Ge-III was studied in SevenNet-0 (machine-learned potential), where its average volume per atom equals 21.5 Å³/atom. In the lab, it shows a volume of 20.45 Å³/atom (diffraction).
Within r2SCAN, GaCoRhMn in F-43m is found to have a N(E) within ~0.4 eV of EF of 0.675 states/eV per atom, a spin polarization around the Fermi energy of 0.51 %, a Hill-averaged shear modulus GH of 89.41 GPa, a Young's modulus (Voigt–Reuss–Hill average) of 228.4 GPa, an elastic tensor component C11 of 244.1 GPa and an elastic tensor component C12 of 134.2 GPa.
SnPb3Se4 in C2/m was studied in HSE06, where its calculated band gap equals 0.48 eV.
CaTiSb2 in R-3m was studied in r2SCAN, where its lattice parameter a equals 4.098 Å, its lattice parameter c equals 21.80 Å, its crystal density equals 5.210 g/cm³, its average distance from each atom to its closest neighbor equals 2.909 Å and its Ti–neighbour distance averaged over the 6 closest atoms equals 2.828 Å.
Zr2Hf2S7Te in Cm was studied in r²SCAN+D3(BJ), where its E_f equals -1.76 eV atom⁻¹.
YScC3N6 in Cm (1 + 1 superlattice) was studied in HSE06, where its onset energy of strong light absorption (abs. coeff. 10/μm) equals 4.288 eV, its reflectivity R(λ = 589 nm) equals 14.52 %, its refractive index at a wavelength of 589 nm equals 2.231, its optical constant k at λ = 589 nm equals 0.000, its refractive index at a wavelength of 193 nm equals 2.188 and its optical constant k at λ = 193 nm equals 1.291.
Within PBEsol, Cu4MoNbTi6 in Pmmm (2 + 2 superlattice) is found to have a calculated band gap of 0.00 eV.
Within SOGGA11, HgZnAg2Pd4 in Pmma (2 + 2 superlattice) is found to have a N(E) within ~0.4 eV of EF of 0.295 states/eV per atom.
Cr3Si-type PtTa3 was studied in TPSS (remark: doubtful: it includes the strain energy of another functional's geometry), where its E_f equals -0.39 eV atom⁻¹.
CuAlPt2W2 in P2_1/m (2 + 2 superlattice) was studied in r2SCAN, where its average volume per atom equals 14.7 Å³/atom.
Within PBEsol, IrCoTi8 in P4/m (1 + 1 superlattice) is found to have an E_f of -0.31 eV atom⁻¹.
Within mBJ, InScK2O4 in P-3m1 (1 + 1 superlattice) (remark: doubtful) is found to have a reciprocal of the direction-averaged inverse hole effective mass of 1.691 m₀.
ZnMgC in P4/nmm (1 + 1 superlattice) was studied in HSE06, where its average volume per atom equals 12.2 Å³/atom.
Within revTPSS, SnNiLaSi in Cmcm is found to have a N(E) within ~0.4 eV of EF of 0.397 states/eV per atom.
Within PET-OMat-S (machine-learned potential), Co3MoTi4 in P4/mmm is found to have an elastic tensor component C44 of 47.60 GPa, a Hill-averaged Poisson ratio of 0.353, an aggregate compressional wave velocity VP of 5.763 km/s, a polycrystalline shear wave velocity of 2.746 km/s and a θD from the mean sound velocity of 382.9 K.
Within rSCAN, La2ZrTiSi2 in P-4m2 is found to have a N(E) within ~0.4 eV of EF of 1.128 states/eV per atom.
Within PBEsol, GaAlCr4 in P4/mmm (1 + 1 superlattice) (remark: doubtful) is found to have a polycrystalline shear wave velocity of 4.054 km/s and a θD from the mean sound velocity of 581.3 K.
Within r2SCAN, MgTaPt2 in P4/mmm is found to have a lattice parameter a of 2.878 Å, a lattice parameter c of 7.648 Å, a crystal density of 15.60 g/cm³, an average distance from each atom to its closest neighbor of 2.783 Å and a Pt–neighbour distance averaged over the 12 closest atoms of 2.821 Å.
Within r2SCAN, Zn4S2TeSe in P222_1 (2 + 2 superlattice) is found to have an electron band mass of 0.16 m₀.
Within MACE-MPA-0 (machine-learned potential), Pd2MnGe in Cmcm is found to have an E_f of -0.35 eV atom⁻¹.
chalcopyrite ZnSiP2 in I-42d was studied in HLE17, where its reciprocal of the direction-averaged inverse hole effective mass equals 0.383 m₀. As measured, it has a hole mass of 0.4 m_e.
Cu2GeS3 in Imm2 was studied in HSE06 (remark: doubtful), where its calculated band gap equals 0.69 eV. In the lab, Cu2GeS3 (Cc) shows a band gap of 1.65 eV (powder, 295 K, quantum-efficiency edge).
Sn2Ir2SeS in P-1 (4 + 4 superlattice) was studied in HSE06, where its crystal density equals 10.51 g/cm³, its average distance from each atom to its closest neighbor equals 2.463 Å, its lattice parameter a equals 6.310 Å, its length of lattice vector b equals 6.334 Å, its lattice parameter c equals 12.53 Å and its Se–neighbour distance averaged over the 4 closest atoms equals 2.518 Å.
Within PBEsol, Au2Cu4Pd in P-4m2 is found to have a N(E) within ~0.4 eV of EF of 0.309 states/eV per atom.
Co2NbMg in Fm-3m was studied in PBEsol, where its E_f equals -0.07 eV atom⁻¹.
Within r²SCAN+D3(BJ), TiZrS4 in P2/m is found to have a crystal density of 3.549 g/cm³, an average distance from each atom to its closest neighbor of 2.457 Å, a lattice parameter a of 5.752 Å, a length of lattice vector b of 3.543 Å, a lattice parameter c of 6.138 Å and a conventional unit cell angle β of 90.10 °.
SrCaPd4Al2 in Pmm2 (1 + 1 superlattice) was studied in r2SCAN, where its average volume per atom equals 21.2 Å³/atom.
Within SCAN+rVV10, Ti3Ge in Pm-3n (remark: doubtful: it includes the strain energy of another functional's geometry) is found to have an E_f of -0.47 eV atom⁻¹.
Within PBEsol, MnFeCoGa in I-4m2 (3 + 3 superlattice) (remark: doubtful) is found to have a calculated band gap of 0.00 eV.
Within GFN1-xTB (tight binding), In2AsP in P4/nmm (2 + 2 superlattice) is found to have an average volume per atom of 19.6 Å³/atom.
PtCr in P4/mmm was studied in PBEsol, where its calculated band gap equals 0.00 eV.
GaPd2CaSr in C2 (1 + 1 superlattice) was studied in PBEsol, where its E_f equals -0.70 eV atom⁻¹.